* LaInSi2 (space group P-3m1), under biaxial strain of -4.5% in the (11-20) plane: HSE06 theoretical bandgap energy 0.00 eV
* InGaPSb (space group Pmm2): HSE06 lowest zone-center optical phonon frequency (negative if imaginary) 35.57 1/cm
* MgGeBi2 (space group I-42d): PBEsol (remark: without LO-TO splitting) top zone-centre optical mode 228 1/cm
* NiAs-type TiS: r2SCAN (remark: without LO-TO splitting) top zone-centre optical mode 346 1/cm
* TiGeSi2O8 (space group Immm), under biaxial strain of +0.8% in the (001) plane: r2SCAN+D3(BJ) elastic strain energy 2.841 meV atom⁻¹, half-trace of the in-plane stress tensor (compression negative) 6.392 GPa
* MgNbCuNi (space group F-43m): SevenNet-l3i5 (machine-learned potential) (remark: without LO-TO splitting) top zone-centre optical mode 309 1/cm
* Mg4LaY (space group F-43m): PBEsol electron-phonon coupling constant λ 0.701, electron MFP at 300 K 2.624 nm
* Ta2W2Cu (space group C2/m): r2SCAN ⟨d_NN⟩ (Cu site, 8-fold coordination) 2.765 Å
* AlB4N5 (space group I-4m2): PET-MAD-S 1.6 (machine-learned potential) ΔH_f -1.22 eV per atom
* CdCN2 (space group I-42d), +1.5% biaxial strain in (100), no Poisson relaxation: HSE06 (remark: without LO-TO splitting) top zone-centre optical mode 2079 1/cm
* fluorite-type PtAl2, uniaxial [111] strain of -2.4%: rev-vdW-DF2 mean atomic volume 17.3 Å³/atom; vs measured: unstrained PtAl2 (Fm-3m): volume = 17.20 Å³/atom (diffraction)
* VBrCl (space group P3m1): LDA (remark: not the ground state) maximum site-projected spin moment 2.458 μ_B, Voigt–Reuss–Hill shear modulus 18.59 GPa, modulus of elasticity (Hill average) 47.80 GPa, c11 88.15 GPa, c12 28.93 GPa, c13 21.65 GPa
* AuSnBi (space group P3m1): r2SCAN (remark: without LO-TO splitting) top zone-centre optical mode 131 1/cm
* KMg4SbBi2 (space group P4/mmm), uniaxial [001] strain of +1.6%: r2SCAN mean atomic volume 31.8 Å³/atom
* Ba2Sn3PbO6 (space group P1): r2SCAN ΔH_f -1.93 eV per atom
* TiFe2Sn (space group Fm-3m), using the TiRu2Sn cell parameters: LDA magnetization M 0.00 Bohr magnetons per atom